Formula & Space group & Case & Method & Remark & Result & expt. \\
\hline
ScIr$_{2}$Ga & Fm$\bar{3}$m & - & r2SCAN & - & N(E) within ~0.2 eV of E$_{F}$ 0.095 states/eV per atom & - \\
delafossite YCuO$_{2}$ & R$\bar{3}$m & - & HSE06 & - & mean atomic volume 15.3 Å3/atom & - \\
chalcopyrite AgGaSe$_{2}$ & - & +1.6% uniaxial strain along [110] & PBEsol & - & mean atomic volume 24.4 Å3/atom & unstrained AgGaSe2 (I-42d): volume = 24.42 Å³/atom (diffraction) \\
Al$_{5}$AsSb$_{4}$ & Imm2 & at 0.5 GPa & mBJ & - & calculated band gap E$_{g}$ 1.58 eV & - \\
Be2Zn2SeS3 & Cm & - & PET-MAD-S 1.6+D3(BJ) (machine-learned potential) & - & Hill shear modulus 47.31 GPa; Young's modulus E in the Hill approximation 119.2 GPa; highest Gamma-point phonon wavenumber of the calculated cell 587.5 cm^-1; ΔE$_{mix}$ vs. Cm BeZnSe$_{2}$ and Cm BeZnS$_{2}$ 4.899 meV/atom; Poisson's ratio (Voigt–Reuss–Hill average) 0.260; longitudinal sound speed in the polycrystalline material 6.126 km s⁻¹ & - \\
CaZn$_{2}$La & Fm$\bar{3}$m & - & HISS & doubtful & mean carrier speed at the Fermi energy 5.225 10⁵ m/s & - \\
MgLa$_{3}$O & Pm$\bar{3}$m & - & vdW-DF3-opt2 & - & bulk modulus 60 GPa & - \\
Sr$_{4}$ZnIn & P4/mmm & - & LDA & - & mean atomic volume 33.5 Å3/atom & - \\
Sr$_{4}$GeSe$_{5}$ & I4 & - & vdW-DF2 & - & m$_{h}$* (harmonic average over directions) 1.006 mₑ & - \\
SrAgO$_{2}$ & C2/m & - & TM & - & mean atomic volume 15.4 Å3/atom & - \\
Al2TeSSe & Cc & - & SevenNet-l3i5 (machine-learned potential) & - & lowest zone-center optical phonon frequency (negative if imaginary) 46.87 cm^-1 & - \\
wurtz-stannite Cu$_{2}$ZnSiS$_{4}$ & - & +1.5% biaxial strain in the (001) plane, other dimensions held & PBEsol & doubtful & ⟨ε$_{∞}$⟩ 7.686; zero-frequency electronic refractive index (directional average) 2.772 & - \\
CoSn$_{2}$ & I4/mcm & -3% uniaxial strain along [110] & PBEsol & without LO-TO splitting & top zone-centre optical mode 235 cm^-1 & - \\
TaNbV2C2 & P3m1 & - & r2SCAN & - & mean atomic volume 12.4 Å3/atom & - \\
TiVAs & P4/nmm & - & PBEsol & - & electrical resistivity at 300 K 43.4 μΩ-cm & - \\
KLuSe$_{2}$ & P$\bar{3}$m1 & - & HSE06 & - & calculated band gap E$_{g}$ 2.95 eV & - \\